Computed values

Crystal & Space group & Case & Functional & Remark & Result & measured \\
\hline
Li$_{3}$VO$_{4}$ (lithium orthovanadate) & P2/c, No. 13 & ε_[010] = -3%, uniaxial & GLLB-SC & - & directional harmonic mean hole mass ⟨1/m$_{h}$*⟩⁻¹ 1.957 mₑ & - \\
Mg2PbO4 & C2/m & - & PBEsol & - & effective mass of electrons 0.25 mₑ & - \\
Sn$_{2}$SeTe & - & 2D sheet & HSE06 & - & computed lowest direct band-gap energy E$_{dir}$ 1.271 eV; directional harmonic mean hole mass ⟨1/m$_{h}$*⟩⁻¹ 0.193 mₑ & - \\
Eu$_{2}$Zn$_{7}$Al & P$\bar{4}$m2, No. 115 & ε_[110] = -1%, uniaxial & PBEsol & - & magnetic moment per atom 1.38 μB/atom & - \\
BeSe & P63/mmc & at 2 GPa & HISS & - & volume 14.3 Å³ per atom & - \\
CdSe (cadmium selenide) & R$\bar{3}$m, No. 166 & - & HSE06+D3 & - & volume 30.7 Å³ per atom & CdSe (P63mc): volume 28.05 Å³/atom (diffraction) \\
Mg$_{2}$Hg$_{3}$Zn$_{2}$Te$_{7}$ & R3m, No. 160 & -2.25% isotropic strain within the (10$\bar{1}$0) plane & r2SCAN & - & ε$_{⊥}$ (normal to the (10$\bar{1}$0) plane) 2.215 % & - \\
Ag$_{2}$As$_{2}$S$_{7}$ & C2/m, No. 12 & constrained to the Ag$_{2}$P$_{2}$S$_{7}$ lattice & SCAN+rVV10 & - & density of states within about 0.4 eV of the Fermi energy 0.511 states/eV per atom & - \\
TiFe$_{4}$Ir & F$\bar{4}$3m, No. 216 & ε_[001] = -1.2%, uniaxial & PBEsol & - & volume 11.8 Å³ per atom & - \\
Ru4Cu3Ag2 & Imm2 & - & PBEsol & - & computed E$_{gap}$ 0.00 eV & - \\
InFe$_{5}$S$_{8}$ & C2/m, No. 12 & - & PBEsol & - & density 5.257 g/cm^3; nearest-neighbor distance averaged over all atoms 2.270 Å; a 16.45 Å; unit-cell parameter b 3.290 Å; lattice parameter c 7.811 Å; angle between the a and c axes of the conventional cell 103.6 degrees & - \\
RuWMoO8 & Cm & -1.5% biaxial strain in the (100) plane & PBEsol & doubtful & strain energy per atom 9.565 meV per atom & - \\